hexagonal Cr₂CN (space group P6̄m2) / PBE / net magnetic moment μ: 0.0 μB per atom
WSe2 (space group P-6m2) / HSE06 / computed Eg: 1.9 eV [observed: WSe2 (P-6m2): optical gap 1.74 eV (film, 1 layer, 0 K, photoluminescence of the neutral exciton)]
LiGaO2 (space group Pna21) / HSE06 / net magnetic moment μ: 0.0 μB per atom
half-Heusler ZnLiP / PBE / net magnetic moment μ: 0.0 μB per atom
tetragonal Sc₂Te (space group P4/nmm) / PBE / crystallographic density Dx: 5.25 g/cm³ / energy relative to the most stable decomposition products: 40 meV per atom / E_coh: 4.33 eV per atom / Fermi-level density of states: 0.83 per eV per atom
rhombohedral Cu₂SeS₃ (space group R3̄) / r2SCAN+rVV10 / heat of formation: -0.2 eV per atom
trigonal YRbTeS (space group P3̄m1) / r2SCAN+rVV10 / average volume per atom: 32 Å3/atom
Rb2NaLiO2 (space group P4/nmm) / r2SCAN / shear elastic modulus: 18 GPa / modulus of elasticity in tension: 45 GPa
Na4BrCl3 (space group Pm-3m) / r2SCAN0 / average volume per atom: 23 Å3/atom
tetragonal CoCa₂H₅ (space group I4mm) / HSE06 / computed smallest valence-to-conduction band separation at the same k-point: 1.47 eV
tetragonal Pt₈Si₃ (space group I4/mmm) / r2SCAN / heat of formation: -0.7 eV per atom
SrWO4 (space group I-42m) / HSE06 / computed smallest valence-to-conduction band separation at the same k-point: 6.16 eV
rock salt SnSb / r2SCAN+rVV10 / average volume per atom: 29 Å3/atom [observed: volume 28.79 Å³/atom (diffraction)]
orthorhombic HBO₂ (space group P2₁2₁2₁) / r2SCAN / crystallographic density Dx: 2.58 g/cm³ / energy relative to the most stable decomposition products: 40 meV per atom [observed: HBO2 (I, cubic, P-43n): density 2.486 g/cm³]
orthorhombic Bi₂RbIF₆ (space group Imm2) / DD-r2SCANH with spin-orbit coupling / energy by which the lowest direct gap exceeds the band gap with the DD-r2SCANH functional: 0.32 eV
tetragonal MgH₂P₂O₅ (space group I4₁) / PBE / average volume per atom: 32 Å3/atom
Th3NbSn3Sb2 (space group P63/mcm) / r2SCAN / heat of formation: -0.7 eV per atom
CeCuGa (space group P-62m) / PBE / average volume per atom: 20 Å3/atom
CsCl-type BePd / PBE / average volume per atom: 11 Å3/atom [observed: volume 11.13 Å³/atom (diffraction)]
monoclinic FeLi₂SiO₄ (space group P2₁/m) / r2SCAN+U / crystallographic density Dx: 3.27 g/cm³ / energy relative to the most stable decomposition products: 109 meV per atom
LiV2F6 (space group R3) / r2SCAN / average volume per atom: 12 Å3/atom
tetragonal Cu₂GdO₄Cl (space group P4/mmm) / r2SCAN / crystallographic density Dx: 5.42 g/cm³ / energy relative to the most stable decomposition products: 243 meV per atom / E_coh: 4.49 eV per atom / Fermi-level density of states: 0.50 per eV per atom
rhombohedral ZnCuKF₆ (space group R3̄m) / r2SCAN / heat of formation: -2.3 eV per atom
monoclinic AlBiO₃ (space group Cm) / r2SCAN / crystallographic density Dx: 7.92 g/cm³ / energy relative to the most stable decomposition products: 50 meV per atom / E_coh: 5.13 eV per atom [observed: AlBiO3 (perovskite, R3c): density 8.201 g/cm³ (from unit-cell volume)]